* ordered Ta₀.₈Nb₀.₂C [I4/mmm, #139], pressure: 8 GPa: GGA-PBE (V − V_0)/V_0 -2.365 %
* Al₄B₄N₄As₃P [P6̄m2, #187], +1.5% biaxial strain parallel to (0001): PBE+D3(BJ) V/N 15.1 Å³ per atom
* TiTaRuAl [P4mm]: GGA-PBE N(E) within ~0.2 eV of E_F 1.137 states/eV per atom, average Fermi velocity 2.434 10⁵ m/s, unscreened plasma energy averaged over polarisation directions 4.009 eV, ω_p (basal plane) 4.543 eV, c-axis Drude plasma frequency 2.638 eV, orientation-averaged ρλ product 9.286 10⁻¹⁶ Ω m²
* CdPbO₂ [P4mm, #99]: r2SCAN+rVV10 V/N 17.1 Å³ per atom
* MgZn2O3 [Cm], -1% biaxial strain in the (001) plane: GGA-PBE direction-averaged hole mass m_h (harmonic mean) 0.694 mₑ, strain-induced change in total energy 1.687 meV per atom, average in-plane normal stress (+ tensile, − compressive) -2.104 GPa
* RuNi₃Si₈ [P4/mmm, #123]: MACE-MPA-0 (machine-learned potential) (remark: without LO-TO splitting) maximum zone-center phonon frequency (no LO-TO splitting) 337 cm⁻¹
* ordered Sn₀.₅Ge₀.₅Se [Pmn2₁, #31], +3.6% biaxial strain parallel to (010): LDA V/N 24.9 Å³ per atom
* ordered Zr₀.₅Ti₀.₅O₂ [P2/c, #13], +2.4% biaxial strain parallel to (001): HSE calculated band gap E_g 4.08 eV; vs experimental value: unstrained Zr0.5Ti0.5O2 (alloy, Pbcn): band gap = 3.65 eV (diffuse reflectance at room temperature)
* AgHZnP2O7 [P-1], on the lattice of NaHZnP2O7: HSE06@PBE calculated band gap E_g 4.49 eV
* HfZr4WN6 [Pm]: LDA (remark: doubtful: it includes the strain energy of another functional's geometry) E_f -1.88 eV per atom
* h-scandium nitride [P6₃/mmc, #194]: GW (G₀W₀@PBEsol) calculated minimum direct band gap 2.185 eV; vs experimental value: ScN (rock-salt, Fm-3m): smallest direct gap = 2.1 eV
* Na₃ScAs₂ [Cmmm, #65]: GGA-PBEsol lattice parameter a 8.539 Å, unit cell dimension b 11.27 Å, cell length c 3.637 Å, crystallographic density D_x 2.502 g/cm^3, nearest-neighbor distance averaged over all atoms 2.764 Å, shortest Na–X distance (X in the first shell) 2.825 Å
* TlAlSSe [P4/mmm]: GGA-PBEsol N(E) within ~0.2 eV of E_F 0.430 states/eV per atom, average Fermi velocity 8.135 10⁵ m/s
* silver gallium telluride [Fdd2, #43]: PBE+D3(BJ) V/N 30.6 Å³ per atom; vs experimental value: AgGaTe2 (I-42d): volume = 29.51 Å³/atom (diffraction)
* B2NP [R3m]: r²SCAN V/N 8.8 Å³ per atom
* ZrGe₃O₈ [P4̄m2, #115]: optB88-vdW CBM effective mass 0.37 mₑ
* ScCu₃In₂O₆ [C2/m, #12], uniaxially strained by +1% along [010]: GGA-PBEsol (remark: doubtful) direction-averaged hole mass m_h (harmonic mean) 3.216 mₑ
* CsLaS₂ [R3̄m, #166], +2% biaxial strain parallel to (0001): PET-OMAD-S (machine-learned potential) V/N 32.3 Å³ per atom
* ordered Hf₀.₅Zr₀.₅Si [Pmn2₁, #31]: GGA-PBEsol V/N 17.0 Å³ per atom
* CaPbTi₂O₆ [Imm2, #44]: GGA-PBE E_f -2.71 eV per atom
* GaNb₂AsS₄ [P3̄m1, #164]: PET-OMat-S (machine-learned potential) single-crystal elastic constant C44 0.88 GPa, Poisson's ratio ν_H in the Hill approximation 0.400
* ZrFe2C [Fm-3m], on the lattice of TiFe2C: r²SCAN total magnetic moment per atom 0.01 μ_B/atom
* InGaSb2 [P3m1], at 6 GPa: LDA V/N 28.2 Å³ per atom
* CoFe₂Pt₄Ni₅ [Pmm2, #25]: MACE-MPA-0 (machine-learned potential) frequency of the lowest Γ-point optical mode (negative values denote imaginary frequencies) 73.73 cm⁻¹